According to r²SCAN, Sr2CaCu (space group P4mm) (using the Sr2CaAu cell parameters) has a mean distance to the nearest neighbour of 3.366 Å and a mean distance from the Cu site to its 8 nearest neighbours of 3.233 Å.
According to PET-MAD-S 1.6 (machine-learned potential), 3R-ScCuO2 (ε_[0001] = -1.2%, uniaxial) has a volume of 12.7 Å³ per atom. Experiment gives unstrained ScCuO2 (R-3m) a volume of 12.75 Å³/atom (diffraction).
According to LDA, HfTi2SiC4 (space group P3m1) (+0.8% biaxial strain in the (0001) plane) has a volume of 12.6 Å³ per atom.
At the TASK level, Rb2Pt (space group Fm-3m) shows a mean electron effective mass of 0.81 electron masses.
At the rVV10+SOC level, MnPd2In (space group Fm-3m) (at 5 GPa) shows a net magnetic moment of 1.01 μB per atom.
At the PET-OMat-S (machine-learned potential) level, ordered Si0.5Ge0.5 (space group Pmma) (under biaxial strain of +3% in the (010) plane) shows an energy relative to the unstrained cell of 19.72 meV/atom and a mean in-plane stress, positive in tension of 4.558 GPa.
At the r²SCAN level, BiTe2 (space group C2/m) shows a lowest optical phonon at the zone centre (negative if imaginary) of 27.75 cm⁻¹.
According to mBEEF, Ca3Li2Zn2P4 (space group P-3m1) has a mean electron effective mass of 0.21 electron masses.
At the r²SCAN level, ordered BaGa0.5Al0.5 (space group R3m) shows a lattice constant a of 4.496 Å, a lattice constant c of 27.84 Å, a density of 3.795 g/cm³, a mean distance to the nearest neighbour of 3.071 Å, a shortest distance from Al to its first shell of neighbours of 2.596 Å and a longest distance from Al to its first shell of neighbours of 2.596 Å.
At the HSE06 level, V3Cu2 (space group I4/mmm) (3 GPa) shows a calculated band gap of 0.00 eV.
At the PBEsol level, BeAg2I4 (space group I-42m) shows a bulk modulus of 18 GPa.
At the r²SCAN level, Zr4CN3 (space group R-3m) shows a lattice constant a of 3.267 Å, a lattice constant c of 32.00 Å, a density of 7.057 g/cm³, a mean distance to the nearest neighbour of 2.299 Å, a shortest distance from C to its first shell of neighbours of 2.304 Å and a longest distance from C to its first shell of neighbours of 2.304 Å.
According to PET-OMAD-S (machine-learned potential), NbMoRuC (space group P-6m2) has a bulk modulus of 263 GPa.
At the HSE06 level, BaTiMnAs2O (space group Pmmm) (remark: doubtful) shows a volume of 19.9 Å³ per atom.
At the PBEsol level, Cs2Rb2Br3I (space group Cmmm) shows a formation energy of -1.82 eV per atom.
According to PBEsol, Cs2ZnSi (space group Cmcm) has a formation energy of -0.02 eV per atom.